Crystal & Space group & Case & Functional & Mean atomic volume [Å3/atom] & measured \\
\hline
NaIO2F2 & Cmcm & +1.2% biaxial strain in the (010) plane & DFT-PBEsol & 15.9 & unstrained NaIO2F2 (Cmcm): volume = 15.43 Å³/atom (293 K, diffraction) \\
RuCoNi2Si8 & R3m & at 2 GPa & PET-MAD-S 1.6 (machine-learned potential) & 13.2 & - \\
HfZrTi$_2$N$_4$ & Pmmm & +1.6% (010) biaxial strain & DFT (LDA) & 10.7 & - \\
SrCu$_2$As$_2$ & P$\bar{3}$m1 & +2.4% (0001) biaxial strain & CHGNet 0.3.0 (machine-learned potential) & 21.4 & - \\